Simulation summary

GaAl2B3N6 (space group Amm2), pressurized to 2 GPa by HSE06@PBE -> calculated direct gap Eg,dir 3.478 eV
GaAl2PAs2 (space group P3m1), -0.5% axial strain in the [0001] direction by GLLB-SC -> calculated direct gap Eg,dir 2.380 eV
Ga3AlP2As2 (space group Pm), +1.6% equibiaxial strain in (001), other strain components zero by HSE06@PBE -> calculated direct gap Eg,dir 1.654 eV
MgSnO3 (space group R32), +2.4% strain along [11-20], no Poisson relaxation by GGA-PBEsol -> calculated direct gap Eg,dir 2.161 eV
K4PtNiH4 (space group P4/mmm), -2% uniaxial strain along [110] by GGA-PBE (remark: doubtful: the gap is so narrow that the bands may be crossed or inverted) -> calculated direct gap Eg,dir 0.060 eV
BiSb3Se2Te4, 2D sheet by GGA-PBE -> calculated direct gap Eg,dir 0.975 eV
InAlO3 (space group R3c), +1.5% axial strain in the [1-100] direction by HSE06@PBE -> calculated direct gap Eg,dir 3.965 eV
Li3OCl (space group Pm-3m) by HSE06@PBE -> calculated direct gap Eg,dir 6.494 eV
alpha-Si3N4, (0001) in-plane biaxial strain of +1.6% by DFT-LDA -> calculated direct gap Eg,dir 4.302 eV [measured: unstrained Si3N4 (P31c): optical gap = 5.6 eV (powder, diffuse reflectance edge)]
wurtzite InP by PBE+D2 -> calculated direct gap Eg,dir 0.841 eV [measured: InP (P63mc): band gap = 1.42 eV (nanostructure, 300 K, photoluminescence)]
wurtzite ZnSe, initial structure: wurtzite by HSE06@PBE -> calculated direct gap Eg,dir 2.408 eV [measured: band gap = 2.8 eV (wurtzite)]
BeZnS2 (space group P3m1), (0001) in-plane biaxial strain of +1.5% by GGA-PBE -> calculated direct gap Eg,dir 3.099 eV
GaS, 2D sheet by HSE06@PBE -> calculated direct gap Eg,dir 3.420 eV
MgHg2ZnTe4 (space group Pmm2) by GGA-PBEsol -> calculated direct gap Eg,dir 0.300 eV
ScIn2GaO6 (space group P-6m2), pressurized to 2 GPa by HSEsol -> calculated direct gap Eg,dir 3.353 eV
Al3NP2 (space group P3m1) by DFT-LDA (remark: doubtful: the gap is so narrow that the bands may be crossed or inverted) -> calculated direct gap Eg,dir 0.131 eV
Sc4AlN5 (space group R-3m), (0001) in-plane biaxial strain of -1.2% by PW91 -> calculated direct gap Eg,dir 1.222 eV
Sc3AlO6 (space group R3) by GGA-PBE -> calculated direct gap Eg,dir 4.535 eV
AlPO4 (space group I-4), (001) in-plane biaxial strain of -1.5% by GGA-PBEsol -> calculated direct gap Eg,dir 5.811 eV
ZrNCl (space group R-3m), (0001) in-plane biaxial strain of -3% by HSE06 hybrid DFT -> calculated direct gap Eg,dir 3.523 eV [measured: unstrained ZrNCl (R-3m): smallest direct gap = 3.4 eV (at an unstated temperature, by optical absorption)]
SnSi2Ge3 (space group I-4m2), (001) in-plane biaxial strain of +3% by r2SCAN meta-GGA -> calculated direct gap Eg,dir 0.148 eV
HfTi2GeO8 (space group Pmm2) by GW (G0W0@PBE) -> calculated direct gap Eg,dir 4.180 eV
InSbSe2Te (space group R3m) by DFT-LDA -> calculated direct gap Eg,dir 0.908 eV
La2YCu3O6 (space group C2/m) by HSE06 hybrid DFT -> calculated direct gap Eg,dir 3.939 eV